When Li2TmTl5 [P4/mmm] (compare: mixture) is calculated with DFT (PBE) (remark: 4f levels left out), the volume per atom (PBE) is 24.36 Å³/atom and the GGA-PBE formation energy E_form is -0.177 eV atom⁻¹.

We ran DFT (PBE) on monoclinic Sn2Cu2Ba [No. 12] (compare: mixture) and found that its volume per atom (PBE) is 24.67 Å³/atom and its GGA-PBE formation energy E_form is -0.354 eV atom⁻¹.

When tetragonal barium hydride fluoride [No. 129] (compare: mixture) is calculated with DFT (PBE), the volume per atom (PBE) is 17.94 Å³/atom and the GGA-PBE formation energy E_form is -2.139 eV atom⁻¹.

We ran DFT (PBE) on Li2PbSn2 [Cmmm] (compare: mixture) and found that its volume per atom (PBE) is 23.32 Å³/atom and its GGA-PBE formation energy E_form is -0.214 eV atom⁻¹.

We ran DFT (PBE) on hexagonal Be2Zr [No. 191] (compare: mixture) and found that its volume per atom (PBE) is 13.61 Å³/atom and its GGA-PBE formation energy E_form is -0.165 eV atom⁻¹.

When orthorhombic Rh2LaCaP2 [No. 44] (compare: mixture) is calculated with DFT (PBE), the volume per atom (PBE) is 20.07 Å³/atom and the GGA-PBE formation energy E_form is -1.134 eV atom⁻¹.

When hexagonal NiAcSb [No. 194] (compare: mixture) is calculated with DFT (PBE), the volume per atom (PBE) is 25.90 Å³/atom and the GGA-PBE formation energy E_form is -0.814 eV atom⁻¹.

We ran DFT (PBE) on hexagonal Al2PdMg6 [No. 189] (compare: mixture) and found that its volume per atom (PBE) is 19.84 Å³/atom and its GGA-PBE formation energy E_form is -0.190 eV atom⁻¹.

Experimentally, CaMg2Bi2 (P-3m1) has a volume of 29.76 Å³/atom (diffraction). We ran DFT (PBE) on CaMg2Bi2 [P63/mmc] (compare: structure) and found that its volume per atom (PBE) is 31.36 Å³/atom and its GGA-PBE formation energy E_form is -0.511 eV atom⁻¹.

When tetragonal gallium(I) tetrachloroaluminate [No. 88] (compare: mixture) is calculated with DFT (PBE), the volume per atom (PBE) is 29.06 Å³/atom and the GGA-PBE formation energy E_form is -1.319 eV atom⁻¹.

We ran DFT (PBE) on rhombohedral Sn2AsS [No. 166] (compare: mixture) and found that its volume per atom (PBE) is 24.50 Å³/atom and its GGA-PBE formation energy E_form is -0.186 eV atom⁻¹.

When orthorhombic Pd2Ca2Li [No. 71] (compare: mixture) is calculated with DFT (PBE), the volume per atom (PBE) is 21.91 Å³/atom and the GGA-PBE formation energy E_form is -0.612 eV atom⁻¹.